{"formula": "monoclinic In₃Ga₂AlAs₆", "sg": "Pm", "xc": "HSE06", "theoretical widest gap near the Fermi level [eV]": 0.655, "theoretical gap between filled and empty levels [eV]": 0.655}
{"formula": "RuCd2C6N6", "sg": "P-31m", "case": "As substituting for N, 5.56% As", "xc": "r²SCAN+SOC", "theoretical widest gap near the Fermi level [eV]": 2.479, "theoretical gap between filled and empty levels [eV]": 2.479}
{"formula": "cubic Rb₂LiAlH₆", "sg": "Fm3̄m", "case": "potassium atom occupying a rubidium lattice site, 1 in 8", "xc": "HSE06", "theoretical widest gap near the Fermi level [eV]": 3.315, "theoretical gap between filled and empty levels [eV]": 3.315}
{"formula": "tetragonal palladium monoxide", "case": "phosphorus atom occupying an oxygen lattice site, 1 in 16", "xc": "HSE06", "theoretical widest gap near the Fermi level [eV]": 0.727, "theoretical gap between filled and empty levels [eV]": 0.000, "measured": "undoped PdO (P42/mmc): band gap = 0.8 eV"}
{"formula": "InAlP2", "sg": "Pm", "case": "Se substituting for P (site 1 of 6), 1 in 12", "xc": "HSE06", "theoretical widest gap near the Fermi level [eV]": 1.886, "theoretical gap between filled and empty levels [eV]": 0.000, "measured": "In0.5Al0.5P (zincblende random alloy, F-43m): smallest direct gap = 2.6 eV (film, low-temperature optical absorption)"}
{"formula": "monoclinic Mg₂Cd₄SSe₅", "sg": "Pm", "case": "neutral selenium-site vacancy (site 3 of 5), 48-atom cell", "xc": "r²SCAN0", "remark": "doubtful: the k-points may have missed a band edge, or a crossing of bands", "theoretical widest gap near the Fermi level [eV]": 3.401, "theoretical gap between filled and empty levels [eV]": 3.401}
{"formula": "orthorhombic CsCuSe₄", "sg": "P2₁2₁2₁", "xc": "DD-r²SCANH", "theoretical widest gap near the Fermi level [eV]": 1.495, "theoretical gap between filled and empty levels [eV]": 1.495}
{"formula": "tetragonal ordered Mg₀.₁₂₅Cd₀.₁₂₅Zn₀.₇₅S", "sg": "P4̄2m", "case": "neutral sulfur-site vacancy (next to 1 Mg and 3 Zn), 32-atom cell", "xc": "DD-r²SCANH", "theoretical widest gap near the Fermi level [eV]": 3.320, "theoretical gap between filled and empty levels [eV]": 3.320}
{"formula": "PbZnTe₂", "case": "neutral zinc-site vacancy in a sheet, 36-atom cell", "xc": "HSE06", "theoretical widest gap near the Fermi level [eV]": 1.635, "largest spin moment on one atom [μB]": 0.136}
{"formula": "orthorhombic Al₇As₄Sb₃", "sg": "Imm2", "case": "neutral antimony-on-arsenic antisite (site 1 of 2), 70-atom cell", "xc": "HISS", "theoretical widest gap near the Fermi level [eV]": 1.653, "theoretical gap between filled and empty levels [eV]": 1.653, "measured": "Al7As4Sb3 (alloy, F-43m): band gap = 1.64 eV (film, photocurrent spectrum)"}
{"formula": "monoclinic TlZnCl₃", "sg": "C2/m", "case": "neutral chlorine-site vacancy (1-fold site), 30-atom cell", "xc": "B3PW91", "theoretical widest gap near the Fermi level [eV]": 2.866, "theoretical gap between filled and empty levels [eV]": 1.728, "net spin moment of the cell [μB]": 1, "largest spin moment on one atom [μB]": 0.237}
{"formula": "trigonal In₃Se₂S", "sg": "P3m1", "case": "iodine atom occupying a selenium lattice site (site 1 of 4), 1 in 12", "xc": "HSE06+D3(BJ)", "theoretical widest gap near the Fermi level [eV]": 1.066, "theoretical gap between filled and empty levels [eV]": 0.000}
{"formula": "Sc2In3Ga3N8", "sg": "Cm", "case": "neutral Ga vacancy (site 3 of 3), 32-atom cell", "xc": "HSE12s", "remark": "doubtful: the cell, or its vacuum, may be too small for this result", "theoretical widest gap near the Fermi level [eV]": 1.580, "theoretical gap between filled and empty levels [eV]": 1.580, "net spin moment of the cell [μB]": 1, "largest spin moment on one atom [μB]": 0.582}
{"formula": "monoclinic La₄LuScO₉", "sg": "Cm", "case": "sulfur atom occupying an oxygen lattice site (site 7 of 9), 1 in 18", "xc": "HSE06", "theoretical widest gap near the Fermi level [eV]": 4.618, "theoretical gap between filled and empty levels [eV]": 4.618}
{"formula": "triclinic LaYTiO₅", "sg": "P1", "xc": "PBEsol", "remark": "doubtful: it relaxed to a cell whose proportions differ from the given one's by over 8%", "theoretical widest gap near the Fermi level [eV]": 3.002, "theoretical gap between filled and empty levels [eV]": 3.002}
{"formula": "rhombohedral Cd₆HgS₅Se₂", "sg": "R3m", "case": "neutral sulfur-site vacancy (site 5 of 5), 42-atom cell", "xc": "LDA", "theoretical widest gap near the Fermi level [eV]": 0.335, "theoretical gap between filled and empty levels [eV]": 0.335}
{"formula": "rhombohedral Sr₃InCrO₆", "sg": "R3̄c", "case": "thallium atom occupying an indium lattice site, 1 in 4", "xc": "vdW-DF2", "remark": "not the ground state", "theoretical widest gap near the Fermi level [eV]": 0.766, "theoretical gap between filled and empty levels [eV]": 0.766}
{"formula": "monoclinic ordered Mg₀.₄Cd₀.₆S₀.₄Se₀.₆", "sg": "Cm", "case": "silver atom occupying a magnesium lattice site (next to 1 S and 3 Se), 1 in 6", "xc": "HSE06", "theoretical widest gap near the Fermi level [eV]": 1.952, "theoretical gap between filled and empty levels [eV]": 0.000}
{"formula": "monoclinic InAl₂P₂As", "sg": "Cm", "case": "neutral phosphorus-site vacancy (next to 2 Al and 2 In), 36-atom cell", "xc": "HSE06", "theoretical widest gap near the Fermi level [eV]": 1.592, "theoretical gap between filled and empty levels [eV]": 0.000}
{"formula": "CaMnC2O6", "sg": "R-3", "case": "Bi substituting for Ca, 1 in 4", "xc": "HSEsol", "theoretical widest gap near the Fermi level [eV]": 2.777, "theoretical gap between filled and empty levels [eV]": 0.702, "net spin moment of the cell [μB]": 19, "largest spin moment on one atom [μB]": 4.607}
{"formula": "Y3CuGeS7", "sg": "P63", "case": "Se substituting for S (site 2 of 3), 1 in 28", "xc": "HSE06", "theoretical widest gap near the Fermi level [eV]": 2.803, "theoretical gap between filled and empty levels [eV]": 2.803, "measured": "undoped Y3CuGeS7 (hexagonal, P63): band gap = 2.12 eV (approximate value)"}
{"formula": "rhombohedral KSr₂InBr₆", "sg": "R3", "xc": "HSE06", "theoretical widest gap near the Fermi level [eV]": 4.454, "theoretical gap between filled and empty levels [eV]": 4.454}
{"formula": "TiMo₄S₈Se₂", "case": "two-dimensional crystal", "xc": "PBEsol", "theoretical widest gap near the Fermi level [eV]": 1.095, "theoretical gap between filled and empty levels [eV]": 0.148}
{"formula": "hexagonal Ba₃AlN₃", "sg": "P6₃/m", "xc": "DD-r²SCANH", "theoretical widest gap near the Fermi level [eV]": 1.393, "theoretical gap between filled and empty levels [eV]": 1.393}
{"formula": "tetragonal Zr₃GeO₈", "sg": "I4̄2m", "case": "manganese atom occupying a zirconium lattice site (8-fold site), 1 in 6", "xc": "r2SCAN", "theoretical widest gap near the Fermi level [eV]": 1.470}
{"formula": "tetragonal SnPtO₄", "sg": "I4₁md", "xc": "BLYP", "theoretical widest gap near the Fermi level [eV]": 0.903, "theoretical gap between filled and empty levels [eV]": 0.903}
{"formula": "orthorhombic rubidium triiodide (RbI₃)", "sg": "Pnma", "xc": "DD-r²SCANH", "theoretical widest gap near the Fermi level [eV]": 3.442, "theoretical gap between filled and empty levels [eV]": 3.442}
{"formula": "Pb4Sn2Se5Te", "sg": "P3m1", "case": "neutral Pb vacancy (site 2 of 4), 36-atom cell", "xc": "AK13", "theoretical widest gap near the Fermi level [eV]": 1.082, "theoretical gap between filled and empty levels [eV]": 0.000}
{"formula": "CsRbAgSb", "sg": "P21/m", "case": "Ba substituting for Rb, 1 in 8", "xc": "HSE06", "theoretical widest gap near the Fermi level [eV]": 1.557, "theoretical gap between filled and empty levels [eV]": 0.000}
{"formula": "orthorhombic AgNCO", "sg": "Cmcm", "xc": "MN15", "theoretical widest gap near the Fermi level [eV]": 5.142, "theoretical gap between filled and empty levels [eV]": 5.142, "measured": "optical gap = 4.0 eV (optical)"}
{"formula": "monoclinic AsOF", "sg": "P2₁", "case": "selenium atom occupying an oxygen lattice site, 12.5% Se", "xc": "HSE06+D3(BJ)", "theoretical widest gap near the Fermi level [eV]": 4.260, "theoretical gap between filled and empty levels [eV]": 4.260}
{"formula": "ilmenite cadmium metastannate", "sg": "R3̄", "xc": "M06-SX", "theoretical widest gap near the Fermi level [eV]": 3.196, "theoretical gap between filled and empty levels [eV]": 3.196, "measured": "band gap = 3.07 eV (ilmenite)"}